DFT results

[DFT-PBEsol] TaRuCoAl (space group P4mm, No. 99), at a pressure of 4 GPa: lowest optical-branch frequency at the BZ center (negative for an imaginary mode) = 147.7 1/cm
[DFT-r2SCAN] Ni3Cu4 (space group I4/mmm, No. 139), at a pressure of 16 GPa: electronic density of states near the Fermi level (within about 0.2 eV) = 0.718 states/eV per atom, electron spin polarization in an energy window around EF = -40.35 %, highest spin moment of any atom = 0.508 μ_B
[DFT-PBE] In2GaPSb2 (space group Imm2, No. 44), shear strain of +3.6% between the [100] and [001] directions: lowest optical-branch frequency at the BZ center (negative for an imaginary mode) = 39.38 1/cm
[DFT-PBE] cotunnite-type barium iodide: cell length a = 8.969 Å, lattice parameter b = 5.428 Å, unit cell dimension c = 10.84 Å, ρ = 4.924 g cm⁻³, mean nearest-neighbour distance = 3.543 Å [experimental value: a = 8.922, b = 5.304, c = 10.695 Å (diffraction, on the paper's own axes), density 5.15 g/cm³ (printed as specific gravity)]
[MACE-MPA-0 (machine-learned potential)] CuPt-ordered GaAlAs2 (space group R3m, No. 160), at a pressure of 2 GPa: mean atomic volume = 23 Å³ per atom
[DFT-PBE] polar orthorhombic hafnia (space group Pca21, No. 29), +1% biaxial strain parallel to (001): mean atomic volume = 11 Å³ per atom [experimental value: unstrained HfO2 (P21/c): volume 11.53 Å³/atom (diffraction)]
[DFT-r2SCAN] vacancy-ordered double perovskite cesium hexaiodoplatinate, -1.2% biaxial strain parallel to (001): ρ = 5.312 g cm⁻³, mean nearest-neighbour distance = 2.999 Å, minimum distance from Cs to its nearest neighbors = 4.047 Å, largest Cs–ligand distance in the first coordination shell = 4.092 Å, lattice strain perpendicular to the (001) planes = 1.152 %
[PBEsol+D3] wurtzite gallium(III) arsenide: lowest optical-branch frequency at the BZ center (negative for an imaginary mode) = 51.84 1/cm
[DFT-PBEsol] IrAl3 (space group R-3m, No. 166), uniaxially strained by -1.6% along [1-100]: mean atomic volume = 15 Å³ per atom
[DFT-PBEsol] SrCaHfIrO6 (space group I-4, No. 82), uniaxially strained by +2.25% along [100]: mean atomic volume = 13 Å³ per atom
[MACE-MPA-0 (machine-learned potential)] Mg2Zn3O5 (space group Imm2, No. 44), +1.2% biaxial strain parallel to (010): mean atomic volume = 13 Å³ per atom
[optB88-vdW] Mg3SSe2 (space group P3m1, No. 156): effective mass of electrons = 0.22 mₑ
[MACE-MPA-0 (machine-learned potential)] SrHfO3 (space group Cmcm), +1% uniaxial strain along [100]: ΔE vs. the undeformed cell = 1.080 meV atom⁻¹, tension-positive uniaxial stress = 2.461 GPa
[DFT-PBEsol] FeTeSe (space group Pmn21, No. 31): cell length a = 3.703 Å, lattice parameter b = 5.928 Å, unit cell dimension c = 4.951 Å, ρ = 8.019 g cm⁻³, mean nearest-neighbour distance = 2.395 Å
[DFT-PBE] VCrSe2 (space group C2/m, No. 12), uniaxially strained by +1.2% along [010]: mean atomic volume = 18 Å³ per atom
[PET-OMat-S (machine-learned potential)] iron metagermanate (FeGeO3) (space group C2/c, No. 15), +1.5% biaxial strain parallel to (001) (remark: doubtful: it relaxed to a cell whose proportions differ from the given one's by over 8%): mean atomic volume = 12 Å³ per atom [experimental value: unstrained FeGeO3 (C2/c): volume 11.36 Å³/atom (diffraction)]